DFT results

| crystal | symmetry | system | measured | functional | remark | volume [Å³/atom] |
|---|---|---|---|---|---|---|
| (BiₓCr₁₋ₓ)₂S₃ (x = 0.75) | P1 | random solid solution | - | r2SCAN+rVV10 | The cell didn't keep the structure that is given, since its atoms moved up to 1.3 Å from their sites, so its values are those of a distorted form | 24.0 |
| Fe0.25Mn0.75Si | P213 | random alloy | - | DFT-r2SCAN | - | 11.6 |
| BaMnSi | P4/nmm | - | - | r2SCAN+rVV10 | - | 25.5 |
| ZrₓTh₁₋ₓGe₂ (x = 0.5) | Cmcm | random solid solution | - | DFT-r2SCAN | - | 21.0 |
| SrV₂O₆ | C2/c | - | SrV2O6 (Pnma): volume = 12.49 Å³/atom (diffraction) | DFT-r2SCAN | - | 17.7 |
| Ti₂AlC₀.₇₅N₀.₂₅ | P6₃/mmc | random solid solution | - | DFT-r2SCAN | - | 13.7 |
| C₁₀H₁₂Cl₂CuN₄O₂ | P-1 | - | - | r2SCAN+rVV10 | - | 10.4 |
| Mg₂MnBr₆ | P-31m | - | - | r2SCAN+U+rVV10 | - | 26.6 |
| SrNbₓTi₁₋ₓO₃ (x = 0.25) | Pm-3m | random solid solution | - | DFT-r2SCAN | - | 12.2 |
| InBF4 | Pnma | - | volume = 16.09 Å³/atom (diffraction) | DFT-r2SCAN | - | 15.4 |
| SrZnSi | P6₃/mmc | - | - | DFT-r2SCAN | - | 23.8 |
| Bi | I4/mmm | - | Bi (R-3m): volume = 35.07 Å³/atom (78 K, diffraction) | r2SCAN+rVV10 | - | 33.5 |
| (GdₓY₁₋ₓ)₂Ti₂O₇ (x = 0.25) | Fd-3m | random solid solution | - | DFT-r2SCAN | - | 11.8 |
| ScUS₄ | C2/m | - | - | r2SCAN+rVV10 | - | 24.7 |
| tetragonal BaO2 | I4/mmm | - | volume = 16.52 Å³/atom (diffraction) | DFT-r2SCAN | - | 16.6 |
| ZnₓMg₁₋ₓTiO₃ (x = 0.5) | R-3 | random solid solution | - | DFT-r2SCAN | - | 10.3 |
| Zr₂Si₀.₂₅Rh₀.₇₅ | I4/mcm | random solid solution | - | DFT-r2SCAN | - | 19.7 |
| Cu3AsS1.5Se2.5 | I-42m | random alloy | - | DFT-r2SCAN | - | 20.1 |
| Cu₂Sc₂O₅ | Pna2₁ | - | volume = 11.26 Å³/atom (diffraction) | DFT-r2SCAN | - | 11.2 |
| Rb₂HfSb₂O₆ | C2/m | - | - | r2SCAN+rVV10 | - | 20.1 |
| HgCdSeS | R3m | - | - | r2SCAN+rVV10 | - | 27.0 |
| Sr2AlSbO6 | Fm-3m | - | - | DFT-r2SCAN | - | 11.7 |
| zinc-blende AlAs | - | - | volume = 22.67 Å³/atom (diffraction) | DFT-r2SCAN | - | 22.9 |
| CuGa₂AsSe₂ | I-4m2 | - | - | DFT-r2SCAN | - | 22.1 |
| Hg₄SeS₃ | Pmn2₁ | - | - | r2SCAN+rVV10 | - | 26.4 |
| Sb(SO₄)₂ | P-3m1 | - | - | r2SCAN+rVV10 | - | 13.2 |
| In0.938Rh0.062N | P63mc | random alloy | - | DFT-r2SCAN | - | 15.5 |
| Cd₂GeCl₆ | P-31m | - | - | r2SCAN+rVV10 | - | 25.0 |
| In₂Si₁.₃Ge₀.₇O₇ | C2/m | random solid solution | - | DFT-r2SCAN | - | 12.3 |
| Ba₃MnVO₈ | R-3m | random solid solution | - | r2SCAN+U | - | 15.7 |
| Bi₁₄O₁₆(SeO₄)₅ | C2 | - | - | DFT-r2SCAN | - | 14.9 |
| CoRhMnGe | Fm-3m | random solid solution | - | DFT-r2SCAN | - | 12.7 |